Compound, Space group, System, lab value, Method, Remark, Result
rhombohedral YSc2Ga2N5, R3m, constrained to the YSc2In2N5 lattice, -, PBE, -, ⟨dNN⟩ 2.287 Å; mean distance d_avg of the 6 nearest atoms from the Ga site 2.298 Å
trigonal VReS4, P-3m1, -, -, PBE, -, average DOS within approximately ±0.4 eV of the Fermi level 0.695 states/eV per atom; spin polarization near the Fermi level -5.76 %; maximum local spin moment 0.458 Bohr magnetons
monoclinic HfSn3O8, C2/m, -, -, HSE06@PBE, -, calculated bandgap 3.71 eV
Mg14ZnAl, Amm2, -, -, PBE, -, lattice parameter a 10.11 Å; b 6.325 Å; c-axis length 10.91 Å; theoretical density 2.060 g/cm³; ⟨dNN⟩ 3.062 Å
tetragonal Ba2NbTiO6, P4/mmm, -, -, PBE, -, cell volume per atom 13.8 Å³ per atom
AlN, -, [11-20] axis strained uniaxially by +1%, -, r²SCAN, -, hole effective mass (harmonic mean over directions) 0.680 m_e; E(ε) − E(0) 1.081 meV atom⁻¹; longitudinal stress in uniaxial tension (+) or compression (−) 3.424 GPa
tetragonal BAlSb2, P-4m2, [110] axis strained uniaxially by +2.4%, -, MACE-MPA-0 (machine-learned potential), -, cell volume per atom 23.9 Å³ per atom
hexagonal ordered Hf0.5Zr0.5N, P-6m2, -, -, revPBE, -, average DOS within approximately ±0.4 eV of the Fermi level 0.270 states/eV per atom; ΔE relative to the P3m1 configuration 0.563 meV atom⁻¹
tetragonal SrCeCuO4, I4mm, -, -, rVV10, doubtful: it includes the strain energy of another functional's geometry, ΔEf -2.56 eV/atom
tetragonal TaTiC2, P4/mmm, -, -, r²SCAN, -, calculated bandgap 0.00 eV
4H diamond (C), -, [0001] axis strained uniaxially by +0.8%, unstrained C (Fd-3m): volume 5.67 Å³/atom (diffraction), PBEsol, -, cell volume per atom 5.7 Å³ per atom
CrBr2, C2/m, at 6 GPa, -, LDA, not the ground state; doubtful; without LO-TO splitting, highest optical phonon frequency at Γ 266 cm-1
InGa5P3As3, Pm, -, -, PBEsol, -, electron effective mass 0.06 m_e
Nb4BPTe2, P-3m1, -0.75% biaxial strain in the (0001) plane, -, PBE, -, cell volume per atom 18.0 Å³ per atom
orthorhombic TiPtAl2, Pmn21, constrained to the TiNiAl2 lattice, -, PBEsol, -, average DOS within approximately ±0.2 eV of the Fermi level 0.645 states/eV per atom
hexagonal Zn4Bi3Sb, P-6m2, -, -, PBE, -, calculated bandgap 0.00 eV
orthorhombic Cd3SeTe2, Imm2, -, -, Stillinger-Weber (force field), without LO-TO splitting, highest optical phonon frequency at Γ 237 cm-1
V11CrB8, P2/m, -, -, PBE, -, maximum local spin moment 0.000 Bohr magnetons
trigonal Hf2ZrVSe8, P-3m1, biaxially strained by +2% in the (0001) plane, -, revPBE, -, net magnetization 0.09 μ_B/atom
orthorhombic ordered Si1.5Ge0.5C, Cmc21, under 16 GPa, -, PBEsol, -, distance from C to its farthest first-shell neighbor 1.889 Å; (V − V0)/V0 -8.969 %
BP, -, ultrathin sheet, -, PBEsol0, -, IP 5.80 eV
monoclinic Pb3Ti2SnO9, Pm, biaxially strained by +2% in the (001) plane, -, PBEsol, -, hole effective mass (harmonic mean over directions) 0.613 m_e; E(ε) − E(0) 6.524 meV atom⁻¹; half-trace of the in-plane stress tensor (compression negative) 4.169 GPa
monoclinic CuCr2S4, P2/m, -, "CuCr2S4 (spinel, Fd-3m): saturation moment per atom 0.71 μB", LDA, -, net magnetization 0.72 μ_B/atom
MnCoTe2, Pmma, -, -, PBEsol, -, net magnetization 0.61 μ_B/atom
rhombohedral ordered Na0.5Li0.5NbO3, R3, -, -, PBEsol, doubtful: it includes the strain energy of another functional's geometry, ΔEf -2.59 eV/atom
VOS, Cmmm, at 8 GPa, -, r²SCAN, -, average DOS within approximately ±0.2 eV of the Fermi level 0.278 states/eV per atom; spin polarization near the Fermi level 95.27 %; maximum local spin moment 1.369 Bohr magnetons
trigonal ScInBN3, P-3m1, -, -, PET-OMAD-S (machine-learned potential), -, cell volume per atom 9.7 Å³ per atom
trigonal TaMo2N3, P-3m1, biaxially strained by -1.5% in the (10-10) plane, -, PBEsol, -, calculated bandgap 0.00 eV
monoclinic Sc5InN6, C2/m, -, -, PBE, -, hole effective mass (harmonic mean over directions) 0.512 m_e
tetragonal LaIrGe3, I4mm, -, -, rev-vdW-DF2, -, cell volume per atom 20.7 Å³ per atom
hexagonal Mn3Ir, P63/mmc, biaxially strained by +1.6% in the (11-20) plane, "unstrained Mn3Ir (L12 (AuCu3 type), Pm-3m): density 11070 kg/m³", PBEsol, -, lattice parameter a 5.154 Å; c-axis length 4.059 Å; theoretical density 12.88 g/cm³; ⟨dNN⟩ 2.430 Å; smallest first-neighbour distance of manganese 2.389 Å; distance from Mn to its farthest first-shell neighbor 2.740 Å
cubic Cu3Co, Fm-3m, -, -, PBEsol, not the ground state, cell volume per atom 11.2 Å³ per atom